Crystal; Space group; observed; Theory; Result
MgGa₂SiN₄; No. 121; -; HSE06 hybrid DFT; "calculated least direct gap 4.37 eV; calculated band gap with spin-orbit coupling 4.19 eV"
BaAg₂Te₂; No. 62; -; HSE06 hybrid DFT; calculated least direct gap 1.45 eV
Sr3AlSb3; Cmce; band gap 0.7 eV; HSE06 hybrid DFT; calculated least direct gap 1.03 eV
PbTi(BO3)2; R-3; -; HSE06 hybrid DFT; "calculated least direct gap 4.16 eV; density 5.40 g/cm³; energy above competing phases 15 meV/atom"
NiTiF6; R-3; -; HSE06 hybrid DFT; calculated least direct gap 5.01 eV
Gd₂InSbO₇; No. 74; Gd2InSbO7 (cubic pyrochlore, Fd-3m): band gap 2.9 eV (powder, UV-visible absorption); HSE06 hybrid DFT; calculated least direct gap 3.95 eV
Ca4OF6; P42/nmc; -; HSE06 hybrid DFT; calculated least direct gap 6.46 eV
Ba2HgS3; Pnma; -; HSE06 hybrid DFT; calculated least direct gap 2.37 eV